PBE0 gives CsRbBi2F8 (C2) a calculated band gap of 6.84 eV.
r2SCAN+rVV10 gives monoclinic CuNiGe$_3$O$_8$ (Cm) a net moment of 0.23 μB/atom.
r2SCAN gives monoclinic RbBr$_2$ (C2/m) a calculated smallest direct gap of 2.249 eV.
v2-sregTM gives rhombohedral Ti$_4$Pt (R-3m) a density of states within about 0.2 eV of the Fermi level of 1.321 states/eV per atom.
AK13 gives Rb2K3AgO2Te (Pmm2) (remark: doubtful) a mean electron mass of 2.80 m_e.
rSCAN predicts that tetragonal ordered Mg$_{0.5}$Cd$_{0.5}$Te (P4/mmm) has a volume of 27.4 Å³/atom.
AFQMC gives Li3H2F (P-3m1) a cohesive energy of 3.123 eV/atom.
Hartree-Fock+SOC predicts that tetragonal TaP (I4$_1$md) (-1.6% (001) biaxial strain) has a volume of 16.0 Å³/atom.
r2SCAN predicts that orthorhombic ordered Hf$_{0.75}$Ti$_{0.25}$C (Cmmm) has an electron-phonon coupling constant λ of 0.212 and an electrons' mean free path at 300 K of 20.36 nm.
PBEsol gives tetragonal ordered Sn$_{0.1}$Ge$_{0.3}$Si$_{0.6}$ (I-4m2) a volume of 22.0 Å³/atom.
MACE-MPA-0 (machine-learned potential) gives TaNi2Si2 (Fmmm) a highest zone-centre vibration of the computed cell of 531.9 cm⁻¹.
HSE06 gives YScN2 (Pmmn) a calculated smallest direct gap of 0.984 eV.
rev-vdW-DF2 predicts that orthorhombic Sc$_2$Al$_3$AgSe$_8$ (Imm2) has an energy of formation of -1.05 eV/atom.
r2SCAN predicts that monoclinic CsHF (C2/m) (under 4.5 GPa pressure) (remark: without LO-TO splitting) has a top optical phonon of 4165 cm-1.
PBEsol gives trigonal InAl$_2$AsBi$_2$ (P3m1) (remark: without LO-TO splitting) a top optical phonon of 295 cm-1.
PBEsol predicts that orthorhombic LaCu$_4$Ga (Cmmm) has a volume of 15.7 Å³/atom.
PBEsol+SOC gives tetragonal TaSi (I4$_1$md) (remark: doubtful: it includes the strain energy of another functional's geometry) an energy of formation of -0.18 eV/atom.
optPBE-vdW predicts that trigonal TiSn$_3$S$_3$Se$_5$ (P3m1) (+1.6% uniaxial deformation along [1-100], cell otherwise fixed) (remark: doubtful: the cells may differ in a second way, such as a distortion that only some of them made, so their differences needn't come from the stated change) has a calculated smallest direct gap of 0.513 eV.
r2SCAN+D3(BJ)-ATM gives NaRhS2 (P-3m1) (-1% uniaxial strain along [11-20]) a static permittivity of 11.8.
MS-PBEl predicts that trigonal Ta$_5$Mo (P-3m1) has a density of states within about 0.2 eV of the Fermi level of 1.105 states/eV per atom.
PBEsol predicts that monoclinic CoInSi (P2$_1$/m) has a lowest optical phonon at the zone centre (negative if imaginary) of 107.7 cm⁻¹.
r2SCAN gives tetragonal ScPt$_2$In (P4/mmm) a volume of 17.6 Å³/atom.
PBEsol gives Sc3NiGa3Si2 (P-62m) a lowest optical phonon at the zone centre (negative if imaginary) of 135.2 cm⁻¹, a resistivity from phonons at 300 K (in the basal plane) of 25.97 μΩ cm, a resistivity from phonons at 300 K (along c) of 45.77 μΩ cm, an electron-phonon coupling constant λ of 0.300 and an electrons' mean free path at 300 K of 7.281 nm.
r2SCAN predicts that tetragonal GdNbO$_4$ (I4$_1$/amd) (remark: without LO-TO splitting) has a top optical phonon of 899 cm-1.
SCAN+rVV10 predicts that rhombohedral SnGe$_4$SiN$_8$ (R3m) has an energy of formation of -0.18 eV/atom.
r2SCAN gives monoclinic Sr$_3$Al$_2$As$_4$ (C2/c) (+1.5% (100) biaxial strain, out-of-plane dimension fixed) (remark: without LO-TO splitting) a top optical phonon of 335 cm-1.
B3LYP gives rhombohedral YHgNS (R-3m) a calculated smallest direct gap of 1.114 eV.
PBEsol predicts that LiZn2AlO4 (I-42m) has a static permittivity of 7.6.
HSE06 predicts that monoclinic Ag$_5$AuZn$_4$ (C2) has a volume of 16.3 Å³/atom.
PBE0 predicts that monoclinic ScBiO$_3$ (Cc) (+3% (001) biaxial strain, out-of-plane dimension fixed) has a calculated smallest direct gap of 5.142 eV, an energy relative to the unstrained cell of 14.63 meV/atom and a mean in-plane stress, positive in tension of 5.313 GPa.
LDA (VWN) predicts that Ta7Pt (I4/mmm) (-0.5% uniaxial strain along [100]) has a density of states within about 0.2 eV of the Fermi level of 0.699 states/eV per atom.
Experimentally, unstrained TiO2 (I41/amd) has a volume of 11.37 Å³/atom (298 K, diffraction). GFN1-xTB (tight binding) gives anatase TiO$_2$ (-2% (100) biaxial strain) a volume of 10.0 Å³/atom.